| Compound | Space group | System | Theory | Remark | Energy of formation [eV/atom] | observed |
|---|---|---|---|---|---|---|
| Ti₆C₂O | P4₂/mnm | - | r2SCAN+rVV10 | - | -1.23 | - |
| HgIn₂O₄ | Fd3̄m | - | DFT-r2SCAN | - | -1.43 | - |
| In₄MnPd₅ | P4/mmm | - | DFT-HSE06 | not the ground state | -0.72 | - |
| Hf₂MnPt₉ | P4/mmm | - | DFT-PBEsol | - | -0.84 | - |
| Mo₄SiC₂P | P6̄m2 | - | SCAN+rVV10 | - | -0.11 | - |
| silver pyrosilicate (Ag₆Si₂O₇) | P2/c | - | DFT-PBEsol | - | -1.14 | - |
| Na₂CuBi₃ZrS₈ | C2/m | - | DFT-PBEsol | - | -0.77 | - |
| Fe5Sn | C2/m | spins ferromagnetic | DFT-HSE06 | doubtful: it includes the strain energy of another functional's geometry | -0.02 | - |
| CoNiAs | F4̄3m | - | RPA@PBEsol | doubtful: it includes the strain energy of another functional's geometry | -0.12 | - |
| In₇As₄Sb₃ | R3 | - | SevenNet-l3i5 (machine-learned potential) | - | -0.18 | - |
| PdTe | F-43m | - | r2SCAN-L | - | -0.12 | PdTe (P63/mmc): formation enthalpy = -39 kJ/mol (298 K) |
| TiCuAl | Imma | - | DFT-r2SCAN | - | -0.40 | - |
| Ag₃AuSe₂ | R32 | - | DFT (LDA) | - | 0.01 | Ag3AuSe2 (I4132): formation enthalpy = -77.17 kJ/mol (powder, 298.15 K, EMF of solid-state galvanic cells) |
| KLaTi2O6 | Amm2 | - | SevenNet-0 (machine-learned potential) | - | -3.09 | - |
| MnFe₃Ni₁₂ | P4/mmm | - | DFT-PBEsol | - | -0.09 | - |
| Cu2Au2Sn | P3m1 | - | DFT-r2SCAN | - | -0.04 | - |
| MgZrCo₂ | Fm3̄m | - | DFT-r2SCAN | - | -0.10 | - |
| Na₂Zn₂GeSn | P6̄m2 | - | DFT-HSE06 | - | -0.04 | - |
| GdAg₂In | P4/mmm | ordered P4/mmm structure with 67% unlike-atom pairs | DFT-PBEsol | - | -0.24 | - |
| TiZrNbN₂ | R3m | - | PET-OMat-S (machine-learned potential) | - | -1.35 | - |
| MoRhCo | P21/m | - | DFT-HSE06 | doubtful: it includes the strain energy of another functional's geometry | 0.21 | - |
| InGa₃Sb₂As₂ | P3m1 | - | PET-MAD-S 1.6 (machine-learned potential) | - | -0.25 | - |
| zirconium nitride (ZrN) | P6̄2m | - | MS0 | - | -1.53 | ZrN (Fm-3m): formation enthalpy = -372 kJ/mol (298 K) |
| Hf₃V₂Se₉Te | P3m1 | - | rVV10 | - | -0.96 | - |
| In₅AlP₅Sb | P3m1 | - | PET-OMAD-S (machine-learned potential) | - | -0.19 | - |
| Hg₆TeS₅ | P31m | - | WC | doubtful: it includes the strain energy of another functional's geometry | -0.18 | - |
| UGa | Cmmm | initial space group Cmmm | DFT-PBEsol | doubtful | 0.10 | - |
| TiPt₂S₆ | P3̄1m | - | DFT (LDA) | doubtful: it includes the strain energy of another functional's geometry | -0.74 | - |
| RbKBi₂P₂O | I4mm | - | DFT-PBEsol | - | -0.40 | - |
| TaCu3 | P63/mmc | - | DFT-HSE06 | - | 0.26 | - |
| NaLi2CrF6 | R-3 | - | DFT-PBEsol | - | -2.82 | - |
| PdPt₂Sb₂ | R3̄m | - | SevenNet-0 (machine-learned potential) | - | -0.41 | - |